Calculations on beta-carborundum with DFT (PBEsol) yield a density of 3.221 g/cm³, a mean distance to the nearest neighbour of 1.887 Å, a lattice constant a of 4.357 Å and a shortest distance from Si to another atom of 1.887 Å. As measured, it has a density of 3.2 g/cm³ (3C, 300 K) and a = 4.359 Å (β (fcc)).

Calculations on Fe2CoPt (Cmcm) with EAM (force field) yield a lowest optical phonon at the zone centre (negative if imaginary) of 78.79 cm⁻¹.

With DFT (PBEsol), we obtain for orthorhombic TiCuAl2 (Imm2, No. 44) (+3% uniaxial strain along [010]) a volume of 14.9 Å³/atom.

With PET-OMAD-S (machine-learned potential), we obtain for PbSi (Fm-3m) a volume of 24.1 Å³/atom.

With PET-OMat-S (machine-learned potential), we obtain for tetragonal HgSnSeTe (P4/mmm, No. 123) an energy of formation of -0.20 eV/atom.

With DFT (PBEsol), we obtain for trigonal MgSiNSb (P3m1, No. 156) (-1% uniaxial strain along [0001]) a lattice constant a of 3.758 Å, a lattice constant c of 6.348 Å, a density of 4.024 g/cm³, a mean distance to the nearest neighbour of 2.039 Å, a shortest distance from N to its first shell of neighbours of 1.707 Å and a longest distance from N to its first shell of neighbours of 1.707 Å.

Calculations on hexagonal KSrCO3F (P-6m2, No. 187) (+4.5% uniaxial strain along [0001], other dimensions held) with DFT (PBEsol) yield a lowest optical phonon at the zone centre (negative if imaginary) of 57.41 cm⁻¹, a mean electronic relative permittivity of 2.329, a long-wavelength refractive index (mean over directions) of 1.526 and a birefringence (extraordinary less ordinary index) of -0.123. Experiment gives unstrained KSrCO3F (P-6m2) a size of the birefringence of 0.1049 (at 1064 nm, refractive indices measured at five wavelengths).

Calculations on orthorhombic WTiO4 (Cmmm, No. 65) (at 5 GPa) with DFT (PBEsol) yield a volume of 10.6 Å³/atom.

With PET-MAD-S 1.6 (machine-learned potential), we obtain for monoclinic Al3GaO6 (Cm, No. 8) (-4.5% biaxial strain in the (010) plane) a lowest optical phonon at the zone centre (negative if imaginary) of 161.3 cm⁻¹.

With AM05, we obtain for cubic NiTi2 (Fm-3m, No. 225) (remark: doubtful) a mean Fermi velocity of 2.065 10⁵ m/s.

Calculations on tetragonal Li2CdSiSe4 (I-4, No. 82) with PET-MAD-S 1.6 (machine-learned potential) yield an energy of formation of -0.97 eV/atom.

With DFT (PBEsol), we obtain for tetragonal lanthanum copper oxyselenide (P4/nmm, No. 129) (on the lattice of LaCuOS) (remark: without LO-TO splitting) a top optical phonon of 469 cm-1.

Calculations on wurtzite gallium(III) phosphide with GFN1-xTB (tight binding) yield an energy relative to the zinc blende structure of 7.11 meV/atom.

With DFT-LDA, we obtain for Mn2Fe5 (R-3m) (+4.5% uniaxial strain along [0001], other dimensions held) (remark: doubtful) a density of states within about 0.2 eV of the Fermi level of 1.836 states/eV per atom.

With DFT (PBE), we obtain for ScYBiAlO6 (R3) a mean electron mass of 1.46 m_e.

Calculations on rhombohedral CuScF4 (R-3m, No. 166) with DFT (PBEsol) yield a volume of 11.5 Å³/atom.

Calculations on a sheet of PdBr2 with hybrid DFT (HSE06) (remark: doubtful: this k-mesh is coarse for a metal) yield a work function of 5.65 eV.

Calculations on tetragonal barium metal (I4/mmm, No. 139) with AM05 yield a density of states within about 0.4 eV of the Fermi level of 1.414 states/eV per atom.

With DFT (PBE), we obtain for monoclinic Sc4Se3Te3 (P2/m, No. 10) (remark: doubtful: the gap is so narrow that the bands may be inverted) a hole mass (harmonic mean over directions) of 0.234 m_e.

With PET-OMat-S (machine-learned potential), we obtain for monoclinic Sc4Y3N7 (C2/m, No. 12) (remark: without LO-TO splitting) a top optical phonon of 600 cm-1.

Calculations on orthorhombic IrPtGe2 (Pmn2_1, No. 31) (+0.8% biaxial strain in the (001) plane) with PET-OMat-S (machine-learned potential) yield an energy relative to the unstrained cell of 1.752 meV/atom and a mean in-plane stress, positive in tension of 2.131 GPa.

Calculations on Sr3CrN3 (P63/m) (at 2.5 GPa) with PET-OMat-S (machine-learned potential) yield a volume of 19.2 Å³/atom.

With DFT (PBEsol), we obtain for monoclinic Sc3YGaN5 (Cm, No. 8) an energy of formation of -1.60 eV/atom.

Calculations on orthorhombic Fe2PtPd3Ni2 (Amm2, No. 38) with LAK yield a net moment of 1.22 μB/atom.